Relaxed structures from a DFT study of Ir on Mg's site in MgF2 (P42/mnm)

They can include metastable forms and reference structures, such as a clean host or a free molecule. Learned potentials proposed many of the starting structures, and made any amorphous part.

A periodic cell (F128IrMg63, charge -3), relaxed in r2SCAN with forces of up to 0.14 eV/Å left:
192
Lattice="-9.2388 -9.2388 0 9.2388 -9.2388 0 0 -9.2388 12.1788" pbc="T T T"
Mg -4.541 -13.917 0.011
Mg -0.003 -13.795 0.001
F -3.208 -12.423 0.008
F 1.414 -12.406 0
F 5.953 -12.41 0.012
F -1.399 -10.607 0.002
F 3.243 -10.621 0.019
Mg 0.009 -9.225 0.012
F -3.212 -7.817 0.004
F 1.39 -7.835 0
F 3.231 -6.008 0.002
Mg -0.155 -4.356 0.005
F -1.619 -14.837 0.079
F 5.676 -7.527 0.053
F -0.9 -2.351 0.093
Mg -2.294 -16.145 1.448
Mg 2.243 -16.189 1.496
F 0.898 -14.726 1.523
F 3.682 -12.96 1.528
F -5.494 -12.946 1.532
Mg -6.913 -11.558 1.503
Mg 7.003 -11.554 1.509
Mg -2.311 -11.522 1.532
Mg 2.334 -11.512 1.529
F -3.69 -10.111 1.517
F 0.907 -10.133 1.547
F 3.644 -8.384 1.532
F -5.555 -8.33 1.514
F -0.912 -8.326 1.531
Mg -2.281 -6.892 1.53
Mg 2.318 -6.916 1.507
F -3.71 -5.527 1.526
F 0.903 -5.527 1.511
F -3.709 -14.707 1.607
F -0.835 -12.81 1.56
F 5.485 -10.22 1.643
F -8.17 -10.186 1.743
F -1.107 -3.977 1.762
F -1.142 -17.509 2.06
Mg 0.039 -18.535 3.041
F 3.213 -15.263 3.027
Mg 4.611 -13.86 3.034
Mg -0.005 -13.825 3.039
Mg -4.629 -9.235 3.031
Mg 4.6 -9.217 3.042
F -3.233 -7.835 3.045
F 1.404 -17.055 3.072
F -3.383 -16.965 3.086
F -1.445 -15.136 3.066
Mg -4.618 -13.843 3.069
F -7.807 -12.536 3.068
F 5.97 -12.457 3.077
F -3.216 -12.418 3.069
F 1.419 -12.447 3.059
F -5.929 -10.702 3.08
F 7.891 -10.739 3.086
F -1.41 -10.599 3.064
F 3.205 -10.638 3.089
Mg 0.001 -9.223 3.073
F 1.382 -7.82 3.056
F -1.348 -6.142 3.124
F 3.209 -6.013 3.065
Mg 0.035 -4.706 3.087
Mg -2.298 -16.178 4.508
Mg -6.934 -11.564 4.545
F 0.934 -19.4 4.616
F -0.906 -17.578 4.647
F 3.71 -17.566 4.561
Mg 2.302 -16.164 4.555
F 0.913 -14.752 4.558
F 5.531 -14.788 4.559
F -3.7 -14.739 4.599
F -5.529 -12.955 4.599
F 3.701 -12.971 4.572
F 8.321 -13.005 4.603
F -0.888 -12.902 4.576
Mg 2.312 -11.551 4.591
Mg 6.93 -11.576 4.554
Mg -2.302 -11.525 4.586
F -3.695 -10.121 4.568
F 0.912 -10.147 4.589
F 5.544 -10.141 4.575
F -0.918 -8.361 4.617
F 3.672 -8.362 4.596
Mg -2.318 -6.967 4.603
Mg 2.323 -6.943 4.57
F 0.928 -5.559 4.623
F -1.389 -19.903 6.082
Mg -0.001 -18.485 6.093
F -3.23 -17.065 6.067
F 1.412 -17.087 6.088
F 6.006 -17.085 6.112
F -5.997 -15.262 6.083
F -1.407 -15.256 6.066
F 3.224 -15.268 6.073
F 7.834 -15.278 6.116
Mg -4.603 -13.855 6.104
Mg -0.005 -13.857 6.075
Mg 4.63 -13.873 6.077
Mg 9.23 -13.876 6.11
F -7.846 -12.472 6.079
F 1.418 -12.478 6.094
F 6.024 -12.467 6.092
F -3.217 -12.449 6.091
F 3.25 -10.663 6.101
F -6.027 -10.647 6.074
F -1.405 -10.638 6.104
Mg -4.627 -9.248 6.08
Mg 4.634 -9.248 6.083
F 1.407 -7.831 6.087
Mg 0.011 -9.249 6.159
F -0.892 -22.163 7.609
Mg -2.297 -20.778 7.605
Mg 2.287 -20.797 7.589
F -3.654 -19.353 7.592
F 0.884 -19.395 7.606
F -5.503 -17.569 7.597
F -0.918 -17.583 7.608
F 3.693 -17.56 7.574
Mg -6.905 -16.159 7.597
Mg -2.315 -16.181 7.582
Mg 2.314 -16.168 7.605
F -3.71 -14.778 7.611
F 0.9 -14.817 7.557
F 5.535 -14.784 7.585
F -8.306 -14.743 7.614
F -0.892 -12.969 7.581
F 3.736 -12.974 7.576
F -5.541 -12.949 7.603
Mg -2.307 -11.556 7.645
Mg 2.31 -11.552 7.647
F -3.737 -10.155 7.577
F 0.941 -10.164 7.585
F -0.898 -8.324 7.634
Mg 6.939 -16.197 7.667
Mg 0.008 -23.076 9.142
F -3.204 -21.676 9.114
F 1.404 -21.676 9.127
F -1.4 -19.855 9.129
F 3.117 -19.823 9.055
Mg -4.612 -18.479 9.129
Mg 0.003 -18.467 9.139
Mg 4.58 -18.467 9.104
F -3.22 -17.071 9.131
F 1.392 -17.067 9.126
F 5.979 -17.07 9.141
F -7.782 -17.047 9.057
F -1.369 -15.331 9.078
F 3.217 -15.258 9.116
F -5.995 -15.237 9.119
F 7.822 -15.176 9.102
Mg 0.03 -13.914 9.104
Mg 4.643 -13.868 9.114
Mg -4.6 -13.834 9.141
F 1.527 -12.639 9.086
F -3.223 -12.483 9.092
F 3.412 -10.763 9.082
F -1.415 -10.641 9.093
Mg -0.015 -9.19 9.349
F 1.166 -10.349 10.274
F -1.035 -13.087 10.446
F 5.246 -19.625 10.462
F 3.683 -22.192 10.645
F -0.867 -22.093 10.627
F -5.528 -17.557 10.639
F 3.677 -17.586 10.636
Mg -6.975 -16.163 10.617
F 5.566 -14.736 10.589
Mg 2.403 -11.642 10.649
F 0.946 -23.911 10.653
Mg -2.311 -20.772 10.657
Mg 2.354 -20.738 10.651
F 0.909 -19.371 10.662
F -3.672 -19.348 10.657
F -0.911 -17.562 10.663
Mg -2.289 -16.134 10.651
Mg 2.312 -16.146 10.674
Mg 7.02 -16.146 10.735
F -3.712 -14.767 10.658
F 0.886 -14.774 10.678
F 3.794 -12.993 10.665
Mg -2.192 -11.396 10.747
Ir 8.619 -17.785 11.748
F 6.909 -18.94 11.895
F 1.328 -26.181 12.113
Mg 4.814 -18.526 12.137
Mg 4.614 -23.078 12.173
F -5.932 -19.919 12.169
Mg -4.63 -18.457 12.168
F -6.012 -15.265 12.174
F -1.411 -15.22 12.173
F 1.524 -12.557 12.176

A periodic cell (F128IrMg63, charge -2, atomic moments summing to 0.9 μB), relaxed in r2SCAN with forces of up to 0.22 eV/Å left:
192
Lattice="-9.2388 -9.2388 0 9.2388 -9.2388 0 0 -9.2388 12.1788" pbc="T T T"
F -1.423 -15.228 0.002
Mg 0.019 -13.883 0.002
Mg -4.64 -9.233 -0.001
F 1.395 -7.85 0.003
F 5.954 -7.778 0.008
F -5.967 -5.99 0.002
Mg -4.575 -4.603 0
Mg 4.601 -4.61 0.003
Mg -0.043 -4.531 0.045
F -0.235 -2.228 0.933
Mg 2.268 -16.225 1.51
Mg -2.338 -16.136 1.541
F -3.726 -14.738 1.529
F 0.927 -14.73 1.536
F -5.54 -12.957 1.53
F -0.9 -12.939 1.518
F 3.728 -12.936 1.516
Mg -2.309 -11.558 1.514
Mg 2.325 -11.552 1.519
Mg -6.993 -11.533 1.486
Mg 7.058 -11.541 1.499
F 0.919 -10.154 1.522
F -3.68 -10.149 1.502
F -0.909 -8.358 1.517
F 3.693 -8.352 1.516
F -5.496 -8.327 1.54
Mg -2.282 -6.918 1.524
Mg 2.315 -6.931 1.516
F -3.683 -5.534 1.527
F 0.922 -5.531 1.528
F 5.517 -10.175 1.559
F -1.225 -4.142 1.654
F -1.027 -17.453 1.78
F -7.838 -9.907 1.901
Mg 0.038 -18.448 2.996
F 3.248 -15.25 3.037
Mg 0.009 -13.859 3.049
Mg 4.643 -13.854 3.027
F -7.875 -12.502 3.04
F -3.222 -12.455 3.048
F 1.406 -12.451 3.044
F -1.391 -10.651 3.035
Mg -4.626 -9.275 3.033
Mg 0.001 -9.248 3.046
Mg 4.627 -9.247 3.041
F -3.222 -7.865 3.043
F 1.391 -7.843 3.046
F -3.314 -17.012 3.079
F 1.343 -16.928 3.125
F -1.452 -15.168 3.081
Mg -4.643 -13.842 3.052
F 5.992 -12.422 3.064
F -5.838 -10.804 3.111
F 3.219 -10.645 3.055
F 7.868 -10.645 3.127
F -1.331 -6.183 3.124
F 3.22 -6.037 3.051
Mg -0.024 -4.692 3.069
Mg -6.949 -11.561 4.532
F 0.932 -19.376 4.606
F -0.923 -17.561 4.603
F 3.698 -17.585 4.559
Mg -2.311 -16.168 4.554
Mg 2.329 -16.136 4.567
F -3.721 -14.759 4.58
F 5.554 -14.781 4.558
F 0.934 -14.719 4.595
F -5.573 -13.005 4.6
F 3.715 -12.964 4.565
F 8.306 -12.998 4.586
F -0.899 -12.929 4.573
Mg 2.32 -11.56 4.567
Mg 6.935 -11.551 4.561
Mg -2.307 -11.55 4.556
F 0.923 -10.158 4.563
F -3.67 -10.127 4.582
F 5.537 -10.137 4.584
F -0.923 -8.389 4.59
F 3.689 -8.356 4.577
Mg -2.325 -6.989 4.586
Mg 2.317 -6.946 4.571
F 0.927 -5.55 4.594
F -1.383 -19.896 6.097
Mg -4.613 -18.48 6.09
Mg 0.005 -18.473 6.072
F -3.233 -17.062 6.092
F 1.403 -17.059 6.093
F 6 -17.093 6.109
F -6.012 -15.289 6.105
F -1.403 -15.252 6.084
F 3.244 -15.263 6.096
Mg -4.631 -13.877 6.097
Mg -0.003 -13.851 6.095
Mg 4.644 -13.869 6.069
F -7.855 -12.471 6.084
F -3.24 -12.469 6.064
F 1.408 -12.459 6.09
F 6.027 -12.461 6.091
F -6.02 -10.667 6.079
F -1.397 -10.665 6.076
F 3.247 -10.661 6.082
Mg -4.641 -9.255 6.075
Mg 0.007 -9.266 6.099
F 1.398 -7.846 6.088
F -1.396 -6.053 6.098
Mg -0.006 -4.64 6.092
F -0.907 -22.202 7.611
Mg -2.293 -20.791 7.604
Mg 2.299 -20.8 7.592
F -3.665 -19.372 7.596
F 0.909 -19.39 7.602
F -5.528 -17.588 7.614
F -0.909 -17.575 7.608
F 3.685 -17.573 7.59
Mg -6.929 -16.183 7.626
Mg -2.303 -16.168 7.603
Mg 2.305 -16.163 7.61
Mg 6.938 -16.193 7.625
F -8.324 -14.77 7.609
F -3.702 -14.766 7.615
F 0.901 -14.786 7.603
F 5.552 -14.778 7.593
F -5.535 -12.96 7.617
F -0.921 -12.975 7.606
F 3.735 -12.976 7.579
Mg -2.34 -11.575 7.583
Mg 2.328 -11.562 7.612
F -3.748 -10.162 7.589
F 0.951 -10.151 7.568
F -0.896 -8.329 7.599
F -1.41 -10.627 8.961
Mg 0.002 -23.107 9.137
F -3.196 -21.705 9.116
F 1.395 -21.698 9.124
F -1.383 -19.892 9.131
F 3.181 -19.87 9.102
Mg -4.597 -18.49 9.131
Mg 0.009 -18.487 9.124
Mg 4.583 -18.469 9.115
F -3.207 -17.082 9.122
F 1.4 -17.083 9.128
F 5.975 -17.06 9.123
F -7.857 -17.048 9.114
F -6.005 -15.262 9.135
F -1.39 -15.281 9.117
F 3.226 -15.266 9.126
F 7.826 -15.25 9.133
Mg -4.605 -13.857 9.148
Mg 0.006 -13.87 9.148
Mg 4.643 -13.876 9.109
F 1.475 -12.561 9.083
F -3.218 -12.454 9.125
F 3.352 -10.724 9.074
Mg 0.011 -9.263 9.148
F 1.102 -10.258 10.333
F 0.927 -23.977 10.636
Mg 2.323 -20.789 10.649
F 5.417 -19.424 10.583
F -5.503 -17.576 10.625
F -0.908 -17.597 10.641
F 8.242 -17.538 10.565
F -3.681 -14.767 10.648
F 5.531 -14.761 10.649
F -0.922 -12.975 10.629
F 3.787 -12.963 10.613
Mg 2.385 -11.6 10.619
Mg -2.258 -11.435 10.636
F -0.905 -22.191 10.656
F 3.722 -22.177 10.652
Mg -2.304 -20.799 10.655
F -3.675 -19.384 10.655
F 0.918 -19.392 10.651
F 3.688 -17.569 10.658
Mg -6.938 -16.19 10.681
Mg -2.296 -16.178 10.654
Mg 2.299 -16.163 10.663
Mg 6.902 -16.157 10.675
F 0.887 -14.8 10.662
Ir -0.732 -9.886 11.961
F -5.962 -19.925 12.147
F -1.356 -15.32 12.145
F 1.603 -12.645 12.092
F 1.44 -26.224 12.159
F -3.214 -21.703 12.174
F 1.404 -21.691 12.171
F -1.382 -19.894 12.171
F 3.218 -19.879 12.177
Mg 0.005 -18.487 12.175
Mg 4.672 -18.513 12.178
F -3.212 -17.083 12.176
F 3.227 -15.27 12.174
F -3.186 -12.434 12.159

A periodic cell (F128IrMg63, atomic moments summing to 1 μB), relaxed in r2SCAN with forces of up to 0.31 eV/Å left:
192
Lattice="-9.2388 -9.2388 0 9.2388 -9.2388 0 0 -9.2388 12.1788" pbc="T T T"
F -1.396 -15.273 0.011
Mg 0.002 -13.867 0.004
F -3.219 -12.46 0.001
F 1.406 -12.469 0.001
F 6.015 -12.458 0
F 7.783 -10.686 0.003
F -1.397 -10.64 0
F 3.226 -10.646 0
Mg 0 -9.238 0.001
Mg 4.622 -9.241 0.006
F -7.784 -7.791 0
F -3.227 -7.83 0.001
F 1.397 -7.837 0.001
F 6.029 -7.843 0.01
F -6.016 -6.019 0.001
F -1.407 -6.008 0
F 3.219 -6.017 0
Mg -4.62 -4.619 0.001
Mg 4.619 -4.619 0.001
F 0.906 -14.772 1.536
F -3.728 -14.75 1.523
F 3.711 -12.953 1.525
F -5.533 -12.944 1.52
F -0.908 -12.943 1.514
Mg -6.92 -11.556 1.515
Mg 2.311 -11.551 1.521
Mg -2.312 -11.547 1.519
F 0.911 -10.151 1.514
F -3.716 -10.148 1.518
F 5.527 -10.146 1.538
F -5.533 -8.325 1.522
F -0.914 -8.326 1.515
F 3.699 -8.331 1.517
Mg -2.311 -6.925 1.521
Mg 2.306 -6.923 1.519
F -3.712 -5.526 1.525
F 0.908 -5.518 1.518
F -0.917 -3.702 1.522
Mg -2.351 -16.131 1.56
Mg 2.327 -16.146 1.558
Mg 6.902 -11.564 1.557
F -8.33 -10.148 1.634
F -1.027 -17.465 1.857
F -7.841 -12.452 3.043
F -3.225 -12.452 3.041
F 1.404 -12.463 3.039
F -6.023 -10.637 3.043
F -1.404 -10.635 3.036
F 3.222 -10.643 3.041
Mg -4.621 -9.238 3.045
Mg 0 -9.239 3.028
F -3.223 -7.836 3.04
F 1.394 -7.833 3.035
F -1.402 -6.014 3.041
F 3.213 -6.012 3.042
Mg -0.003 -4.613 3.045
Mg -0.024 -18.457 3.14
F 1.418 -17.084 3.066
F -3.305 -17.017 3.087
F 3.227 -15.254 3.065
F -1.458 -15.178 3.086
Mg 4.619 -13.86 3.052
Mg -4.628 -13.849 3.054
Mg -0.011 -13.846 3.052
F 6.011 -12.466 3.065
F 7.843 -10.661 3.067
Mg 4.605 -9.228 3.054
F 0.914 -10.152 4.539
F -0.911 -8.327 4.543
F 0.907 -19.384 4.612
F -0.928 -17.552 4.649
F 3.712 -17.567 4.57
Mg 2.308 -16.17 4.584
Mg -2.329 -16.149 4.584
F 0.902 -14.774 4.565
F 5.533 -14.773 4.566
F -3.728 -14.747 4.583
F 3.713 -12.954 4.569
F -5.54 -12.937 4.569
F -0.898 -12.922 4.578
F 8.327 -12.95 4.571
Mg 2.313 -11.555 4.562
Mg -6.935 -11.543 4.572
Mg -2.313 -11.546 4.561
Mg 6.928 -11.549 4.586
F -3.712 -10.146 4.564
F 5.536 -10.14 4.567
F 3.682 -8.34 4.579
Mg -2.308 -6.93 4.564
Mg 2.305 -6.924 4.56
F 0.909 -5.523 4.563
Mg 0.003 -9.241 6.047
F 1.397 -21.696 6.095
F -1.391 -19.886 6.105
F 3.218 -19.875 6.095
Mg -0.004 -18.475 6.133
F -3.238 -17.063 6.103
F 1.406 -17.087 6.104
F -6.025 -15.251 6.084
F 3.225 -15.265 6.095
F -1.413 -15.24 6.103
Mg 0 -13.858 6.09
Mg 4.628 -13.868 6.087
Mg -4.628 -13.848 6.093
F -3.226 -12.45 6.085
F 1.413 -12.476 6.077
F 6.025 -12.465 6.096
F 3.238 -10.653 6.077
F -1.407 -10.63 6.076
Mg -4.62 -9.238 6.09
Mg 4.619 -9.238 6.09
F -3.219 -7.841 6.085
F 1.39 -7.83 6.075
F -1.398 -6.02 6.085
Mg 0 -4.619 6.09
F 0.927 -10.163 7.532
F -0.91 -22.192 7.617
Mg -2.306 -20.792 7.62
Mg 2.308 -20.786 7.616
F -3.682 -19.376 7.601
F 0.91 -19.389 7.637
F -5.537 -17.576 7.613
F -0.914 -17.563 7.641
F 3.711 -17.569 7.616
Mg -6.929 -16.167 7.594
Mg -2.314 -16.161 7.618
Mg 2.312 -16.17 7.619
Mg 6.934 -16.173 7.608
F -8.327 -14.766 7.609
F -3.714 -14.762 7.611
F 0.897 -14.793 7.602
F 5.539 -14.779 7.611
F 3.727 -12.969 7.596
F -5.534 -12.943 7.614
F -0.903 -12.941 7.615
Mg 2.328 -11.566 7.597
Mg -2.309 -11.545 7.596
F -3.713 -10.149 7.61
F -0.908 -8.332 7.569
Mg 0.023 -9.259 9.042
Mg 0.002 -23.103 9.135
F -3.214 -21.704 9.138
F 1.401 -21.702 9.139
F -1.394 -19.883 9.145
F 3.222 -19.88 9.14
Mg -4.606 -18.488 9.126
Mg 4.621 -18.478 9.136
F -7.844 -17.055 9.113
F -3.223 -17.073 9.139
F 1.403 -17.081 9.144
F 6.022 -17.079 9.137
F -6.012 -15.25 9.116
F -1.405 -15.253 9.141
F 3.224 -15.264 9.139
F 7.84 -15.264 9.137
Mg -4.619 -13.856 9.128
Mg 0.01 -13.87 9.129
Mg 4.627 -13.867 9.125
F -3.227 -12.462 9.116
F 1.457 -12.539 9.094
F 3.305 -10.7 9.093
F -1.42 -10.631 9.114
Mg -0.001 -18.477 9.152
F 1.027 -10.252 10.322
F 8.328 -17.566 10.547
F -5.527 -17.57 10.643
Mg -6.904 -16.152 10.623
F -0.907 -12.944 10.644
Mg -2.327 -11.569 10.623
Mg 2.349 -11.585 10.62
F 0.916 -24.014 10.658
F -0.909 -22.198 10.661
F 3.711 -22.19 10.655
Mg -2.307 -20.793 10.66
Mg 2.31 -20.791 10.659
F -3.7 -19.385 10.663
F 0.913 -19.39 10.665
F 5.533 -19.39 10.658
F -0.912 -17.564 10.666
F 3.715 -17.568 10.662
Mg -2.312 -16.164 10.659
Mg 2.312 -16.169 10.661
Mg 6.919 -16.16 10.665
F -3.712 -14.762 10.655
F 0.907 -14.773 10.666
F 5.532 -14.772 10.66
F 3.727 -12.966 10.657
F -6.029 -19.873 12.17
Mg -4.623 -18.475 12.174
Mg -0.003 -13.848 12.175
F 1.396 -12.443 12.169
Ir 0.002 -9.246 12.167

A periodic cell (F128IrMg63, charge +2, atomic moments summing to 1 μB), relaxed in r2SCAN with forces of up to 0.10 eV/Å left:
192
Lattice="-9.2388 -9.2388 0 9.2388 -9.2388 0 0 -9.2388 12.1788" pbc="T T T"
F -1.363 -15.329 -0.001
Mg 0.004 -13.851 -0.001
F -3.225 -12.464 -0.001
F -6.088 -10.602 -0.001
Mg -4.61 -9.235 -0.001
F -7.874 -7.876 -0.001
F 1.404 -7.833 -0.001
F -6.046 -6.048 -0.001
F -1.416 -5.995 -0.001
Ir 0.002 0 -0.001
F -0.884 -17.595 1.52
Mg -2.374 -16.103 1.531
F -3.723 -14.754 1.512
F 0.911 -14.812 1.508
F -5.517 -12.962 1.512
F -0.921 -12.982 1.516
F 3.721 -12.961 1.524
Mg -6.865 -11.612 1.531
Mg 2.313 -11.552 1.518
Mg -2.31 -11.55 1.516
F -3.741 -10.159 1.516
F 0.917 -10.155 1.506
F -8.356 -10.122 1.52
F 5.573 -10.147 1.507
F -5.572 -8.329 1.509
F -0.917 -8.323 1.506
F 3.742 -8.317 1.516
Mg -2.313 -6.925 1.519
Mg 2.311 -6.926 1.516
F -3.722 -5.517 1.524
F 0.921 -5.494 1.516
F -0.91 -3.665 1.508
Mg 2.385 -16.093 1.606
Mg 6.853 -11.623 1.605
F -3.173 -17.1 3.026
F 1.383 -17.095 3.021
F -1.376 -15.306 3.027
Mg 0.001 -13.862 3.048
F -3.225 -12.463 3.027
F 1.411 -12.481 3.028
F -7.863 -12.41 3.027
F -6.065 -10.615 3.027
F -1.401 -10.641 3.025
F 3.243 -10.65 3.028
F 7.856 -10.621 3.021
Mg -4.622 -9.239 3.048
Mg 0 -9.238 3.011
Mg 4.622 -9.238 3.048
F -3.241 -7.828 3.029
F 1.402 -7.835 3.025
F -1.41 -5.996 3.028
F 3.226 -6.013 3.028
Mg 0 -4.614 3.048
F 3.228 -15.25 3.108
Mg -4.619 -13.858 3.054
Mg 4.619 -13.859 3.076
F 6.01 -12.466 3.107
Mg 0 -18.478 3.212
F -3.705 -14.772 4.55
F -5.533 -12.944 4.55
Mg -2.311 -11.55 4.543
F 0.917 -10.155 4.521
F -0.916 -8.322 4.522
Mg 2.312 -6.926 4.543
F 0.916 -19.394 4.629
F -0.917 -17.563 4.629
F 3.687 -17.578 4.562
Mg -2.317 -16.161 4.592
Mg 2.305 -16.173 4.614
F 0.901 -14.791 4.562
F 5.53 -14.768 4.58
F -0.916 -12.961 4.556
F 3.709 -12.948 4.581
F 8.338 -12.925 4.562
Mg -6.922 -11.555 4.592
Mg 2.314 -11.553 4.552
Mg 6.933 -11.544 4.614
F -3.721 -10.155 4.556
F 5.552 -10.139 4.561
F 3.722 -8.322 4.556
Mg -2.313 -6.925 4.552
F 0.917 -5.516 4.555
Mg 0.001 -9.239 6.006
F 1.4 -21.701 6.101
F -1.395 -19.873 6.115
F 3.224 -19.878 6.101
F -3.224 -17.078 6.101
F 1.394 -17.083 6.115
F -6.018 -15.257 6.065
F -1.399 -15.255 6.101
F 3.22 -15.258 6.111
Mg -4.619 -13.858 6.077
Mg 0 -13.858 6.088
Mg 4.619 -13.859 6.099
F -3.219 -12.458 6.064
F 1.4 -12.462 6.075
F 6.018 -12.459 6.111
F -1.393 -10.633 6.061
F 3.223 -10.639 6.075
Mg -4.619 -9.239 6.088
Mg 4.62 -9.239 6.088
F -3.224 -7.838 6.075
F 1.395 -7.844 6.061
F -1.4 -6.015 6.075
Mg 0 -4.62 6.088
Mg -0.001 -18.478 6.17
F 0.917 -10.153 7.547
F -0.915 -8.323 7.547
F -0.916 -22.201 7.621
Mg -2.312 -20.791 7.633
Mg 2.313 -20.792 7.624
F -3.722 -19.395 7.62
F -5.552 -17.578 7.615
F 3.721 -17.562 7.62
Mg -6.933 -16.173 7.562
Mg -2.314 -16.164 7.624
Mg 2.311 -16.166 7.632
Mg 6.922 -16.161 7.584
F -8.338 -14.791 7.614
F -3.709 -14.768 7.595
F 0.916 -14.755 7.62
F 5.534 -14.773 7.626
F -5.53 -12.948 7.596
F -0.9 -12.926 7.614
F 3.705 -12.944 7.626
Mg 2.317 -11.555 7.584
Mg -2.305 -11.543 7.561
F -3.687 -10.138 7.614
F 0.916 -19.395 7.654
F -0.917 -17.562 7.655
Mg 0 -9.238 8.964
Mg 0.001 -23.102 9.129
F -3.226 -21.703 9.149
F 1.41 -21.721 9.148
F 3.242 -19.889 9.147
Mg -4.622 -18.478 9.129
Mg 4.622 -18.478 9.128
F -3.243 -17.067 9.148
F 6.065 -17.101 9.15
F -6.01 -15.25 9.069
F 3.225 -15.253 9.149
F 7.863 -15.306 9.15
F -1.411 -15.235 9.148
Mg -4.619 -13.858 9.1
Mg 0 -13.854 9.128
Mg 4.619 -13.859 9.122
F -3.228 -12.466 9.068
F 1.376 -12.411 9.149
F -1.402 -19.881 9.152
Mg 0 -18.478 9.165
F -7.855 -17.095 9.155
F 1.401 -17.075 9.151
F -1.382 -10.621 9.155
F 3.174 -10.616 9.15
Mg -6.853 -16.094 10.571
Mg 6.865 -16.104 10.645
Mg -2.385 -11.623 10.57
Mg 2.374 -11.613 10.645
F 0.91 -24.052 10.668
F -0.921 -22.222 10.661
F 3.722 -22.2 10.651
Mg -2.31 -20.79 10.66
Mg 2.313 -20.791 10.657
F -3.742 -19.399 10.661
F 0.917 -19.394 10.671
F 5.572 -19.387 10.668
F -5.573 -17.569 10.669
F -0.917 -17.561 10.671
F 3.742 -17.557 10.66
F 8.355 -17.594 10.656
Mg -2.313 -16.164 10.657
Mg 2.31 -16.167 10.66
F -3.721 -14.755 10.652
F 5.517 -14.754 10.664
F 0.921 -14.734 10.66
F 3.723 -12.962 10.664
F -0.911 -12.905 10.668
F 0.884 -10.122 10.656
F 1.417 -21.721 12.177
F -1.404 -19.884 12.177
F 3.244 -19.895 12.177
Mg 0 -18.478 12.177
Mg 4.61 -18.482 12.177
F -3.243 -17.06 12.177
F 6.088 -17.114 12.177
F 3.225 -15.252 12.177
Mg -4.619 -13.858 12.177
Mg -0.004 -13.866 12.177
Mg 4.619 -13.858 12.177
F -3.192 -12.429 12.177
F 1.363 -12.388 12.177
F -1.365 -10.602 12.177
